At the DFT-PBEsol level, Cu3KSe2 (P-3m1) shows a bulk modulus K of 19 GPa.
According to PET-MAD-S 1.6+D3(BJ) (machine-learned potential), ordered Cd0.6Hg0.4Te (R3m) has a bulk modulus K of 40 GPa.
According to DFT-PBEsol, Cu2Eu3Mg2P4 (P-3m1) has a bulk modulus K of 73 GPa.
At the MACE-MPA-0 (machine-learned potential) level, GeSc2Zn3 (R-3m) shows a bulk modulus K of 90 GPa.
At the PET-OMAD-S+D3(BJ) (machine-learned potential) level, Al4As3Ga2P3 (Pmm2) shows a bulk modulus K of 79 GPa.
At the GFN1-xTB (tight binding) level, GaAl3P3N (Pmm2) shows a bulk modulus K of 74 GPa.
At the DFT-PBEsol level, AlPd4ZnZr2 (P-3m1) shows a bulk modulus K of 160 GPa.
According to DFT-PBEsol, NiSi3Ta8 (P422) has a bulk modulus K of 229 GPa.
According to DFT-HSE06, HfZr2Zn3 (P4/mmm) has a bulk modulus K of 113 GPa.
According to PET-OMat-S (machine-learned potential), Cl3HgILi2 (P1) has a bulk modulus K of 14 GPa.
According to r²SCAN+D3(BJ), Sn3S5Te (P31m) has a bulk modulus K of 32 GPa.
At the DFT-PBEsol level, Cd2GeSe4 (I-4) shows a bulk modulus K of 35 GPa.
At the PBEsol+D3 level, F6GeHg (R-3) shows a bulk modulus K of 42 GPa.
At the MACE-MPA-0 (machine-learned potential) level, Al2Co5In (I4/mmm) shows a bulk modulus K of 169 GPa.
Experiment gives BeO (P63mc) a bulk modulus of 212 GPa. At the DFT (LDA) level, beta-BeO shows a bulk modulus K of 219 GPa.
At the PET-OMat-S (machine-learned potential) level, Au3Nb (P4/mmm) shows a bulk modulus K of 148 GPa.
At the DFT-PBEsol level, CaBeSbH (P3m1) shows a bulk modulus K of 57 GPa.
At the HSE12s level, HgSiSr (P63/mmc) shows a bulk modulus K of 50 GPa.
According to PET-MAD-S 1.6 (machine-learned potential), C2KPtRb (P3m1) has a bulk modulus K of 42 GPa.
According to PET-OMat-S (machine-learned potential), Ir2P2TeS (P21) has a bulk modulus K of 164 GPa.
According to r²SCAN+D3(BJ), AlAsSe3 (C2/m) has a bulk modulus K of 22 GPa.
At the MACE-MPA-0+D3(BJ) (machine-learned potential) level, LuO4Ta (Cmc21) shows a bulk modulus K of 133 GPa.
At the rVV10 level, F3SnTl (R-3) shows a bulk modulus K of 25 GPa.
At the DFT-PBEsol level, Cd4SnTe5 (Immm) shows a bulk modulus K of 55 GPa.